Simulation summary

[MS1] palladium gold indium antimonide Pd3Au3InSb in Pm: ΔHf = -0.29 eV/atom
[LDA] Al7P4Sb3 in R3: computed maximum gap around the Fermi energy = 1.185 eV, computed HOMO-LUMO gap = 1.185 eV
[vdW-DF2] palladium telluride Pd8Te, slab model of the (110) surface, t ≈ 12 Å, outermost Pd atoms replaced with Pt: electronic density of states near the Fermi level (within about 0.2 eV) = 1.097 states/eV per atom
[PET-OMat-S+D3(BJ) (machine-learned potential)] silver gallium telluride in P2_1/c: mean atomic volume = 29.2 Å^3/atom [experiment: AgGaTe2 (I-42d): volume 29.51 Å³/atom (diffraction)]
[r2SCAN+D4] silver gallium sulfide Ag2GaS3 in Cc, (010) surface, 6.0 Å thick film: electronic density of states near the Fermi level (within about 0.2 eV) = 0.826 states/eV per atom
[GGA-PBEsol] MoRh4 in I4/m, (110) surface, 8.5 Å film: surface energy = 2.95 J m-2
[r2SCAN+D3(BJ)] wurtzite-stannite Cu2ZnGeS4 in Pmn21, Cl substituting for S (site 1 of 3), 1 in 16: net magnetic moment of the simulation cell (spin only) = 1 μB, largest atomic spin magnetic moment = 0.195 μB
[PET-OMat-S (machine-learned potential)] iron nickel boride FeNiB in Pnma, C replacing B (CB), 1 in every 8 substituted: energy of substitution = 1.58 eV
[r²SCAN] PdNiCu2 in R-3m, (10-10) surface, 6.0 Å film: total magnetic moment per atom = 0.17 Bohr magnetons per atom
[LDA] Cu4ZnHgSn2Se4Te4 in Amm2: electronic density of states near the Fermi level (within about 0.4 eV) = 0.219 states/eV per atom
[GGA-PBEsol] CsK2I2Br in Cmmm: mean atomic volume = 45.9 Å^3/atom
[GGA-PBEsol] Sn2ZrTiO6 in I4mm: mean electronic dielectric constant ε∞ = 6.896, direction-averaged n(0) = 2.626
[r²SCAN] Ba3As2O8 in R-3m, H substituting for O (2-fold site), 1 in 16: a-axis lattice constant = 5.800 Å, unit cell dimension c = 21.33 Å, mean separation between the doped site and its nearest neighbour (NN) = 1.955 Å, change in cell volume per atom = 0.259 %
[HSE] Ba-Au-Ag-Sn compound Ba2AuAg3Sn4 in P-4m2, Pd replacing Au (PdAu), 1 in every 4 substituted: electronic density of states near the Fermi level (within about 0.4 eV) = 0.416 states/eV per atom
[r²SCAN] Mo-Ru-Al compound MoRu2Al in P4/mmm, (110) surface, 4.2 Å thick film: electronic density of states near the Fermi level (within about 0.2 eV) = 0.718 states/eV per atom
[PET-OMat-S (machine-learned potential)] Nb-Sn compound NbSn2 in I4/mmm, (001) surface, 4.6 Å thick film: surface energy = 0.81 J m-2
[LDA] InSb2Te4 in R-3m: ΔHf = -0.17 eV/atom
[HSE] Co2AuCuSn4 in P-3m1, (11-20) surface, 10.1 Å film: electronic density of states near the Fermi level (within about 0.2 eV) = 0.472 states/eV per atom
[PBEsol+DMFT] ErV2Ga4 in I4/mmm, (101) surface, 4.0 Å film: largest lasting magnetic moment of any d shell in the paramagnetic regime = 0.356 μB, largest instantaneous d-shell moment m_inst = 1.851 μB, quasi-particle mass in units of the bare band mass = 1.186
[r2SCAN+SOC] Au-Cu-Li compound Au4Cu2Li3 in C2/m: mean atomic volume = 14.6 Å^3/atom
[r2SCAN+SOC] Sc-Pd compound Sc3Pd7 in C2/m, (100) surface, 14.1 Å thick film (remark: doubtful: it includes the strain energy of another functional's geometry): surface energy = 1.52 J m-2
[vdW-DF-cx] Cs2MoOF5, slab model of the (100) surface, t_film ≈ 10 Å, surface ∥ parent {110}_cubic, outermost F → Br: CBM depth below vacuum = 4.36 eV
[optPBE-vdW] Sc-Zr-Al compound ScZr2Al in P4/mmm, Hf replacing Zr (HfZr), 6.25% Hf-doped: electronic density of states near the Fermi level (within about 0.4 eV) = 0.994 states/eV per atom
[PBEsol+D3] (100)-oriented bismuth indate surface in Pna2_1, 11.9 Å thick film: ionisation energy = 6.03 eV